First-principles data

Task: estimate the PET-MAD-S 1.6 (machine-learned potential) result for LaRu2Ge [Cmcm].
Answer: bulk modulus 119 GPa

Q: What does PET-MAD-S 1.6 (machine-learned potential) give for Tl4Rh6NbTi [Cmmm, no. 65]?
A: The bulk modulus is 135 GPa.

Q: What does PET-OMAD-S (machine-learned potential) give for AlAu2Li [Fm-3m, no. 225] (cell parameters taken from ZrAu2Al)?
A: The bulk modulus is 44 GPa.

Q: What does PET-OMat-S (machine-learned potential) give for Cr3Mn4 [I4/mmm]?
A: The bulk modulus is 118 GPa.

Q: What does PET-OMAD-S (machine-learned potential) give for Ga6ZrMg [Cm, no. 8]?
A: The bulk modulus is 82 GPa.

Q: What does PBEsol give for RbCoO2 [P63/mmc]?
A: The bulk modulus is 140 GPa.

Q: What does r2SCAN give for Ag3RhLi4 [R-3m, no. 166]?
A: The bulk modulus is 60 GPa.

Q: What does EAM (force field) give for Au3Ag5 [Amm2, no. 38]?
A: The bulk modulus is 115 GPa.

Task: estimate the EAM (force field) result for Ni3Al [Cmmm].
Answer: bulk modulus 200 GPa
As measured, Ni3Al (Pm-3m) has a bulk modulus of 173.9 GPa (single crystal).

Q: What does r2SCAN give for Ca2SrN2 [P-3m1, no. 164]?
A: The bulk modulus is 70 GPa.

Task: estimate the MACE-MPA-0 (machine-learned potential) result for Al2HgCu2S5 [Cc, no. 9].
Answer: bulk modulus 54 GPa

Task: estimate the r2SCAN result for Al2NiIr2MnHf2 [P-4m2, no. 115].
Answer: bulk modulus 206 GPa